First-principles data

Crystal, Space group, Case, Functional, Remark, Result, experiment
NpCu2Ge2, I4/mmm, "(100)-oriented surface, 4.0 Å thin film", r2SCAN, "doubtful: the cells may be in different spin or electronic states, so their differences needn't come from the stated change", surface energy per unit area 1.4 J/m2, -
BiIn2Sb3Te9, Cm, "sheet, 1-layer slab", HSE06+D3, -, calculated smallest direct gap 0.591 eV, -
NiAuSnSb, P3m1, "substitutional Ga impurity at the Sn site, 1/9 substitution", MACE-MPA-0 (machine-learned potential), -, substitutional energy 0.0 eV, -
palladium silicide (Pd2Si), P31m, "substitutional In impurity at the Pd site (11-fold site), 1/18 substitution", PBEsol, -, "near-Fermi-level density of states (DOS, window half-width ≈ 0.4 eV) 0.200 states/eV per atom", -
Pd2AuBi, -, "(110) film, roughly 9 angstroms thick", HSE12s, -, work function 4.7 eV, -
RbBeI3, C2/m, "substitutional Te impurity at the I site (3-fold site), 1/18 substitution", HSE06, -, "cell length a 13.12 Å; unit cell dimension b 10.24 Å; cell length c 6.156 Å; ⟨dNN⟩ (dopant site, 2-fold coordination) 2.432 Å; relative variation of the volume per atom -0.498 %", -
zirconium diselenide (ZrSe2), P63mc, "sheet, 4-layer-thick film", HSE06+D3, doubtful, CBM depth below vacuum 5.1 eV, "ZrSe2 (P-3m1): electron affinity = 5.02 eV ((001) face, photoemission threshold minus known band gap)"
HfNiSi, R-3m, "(10-11)-oriented surface, 10.5 Å thin film", r2SCAN, -, work function 4.0 eV, -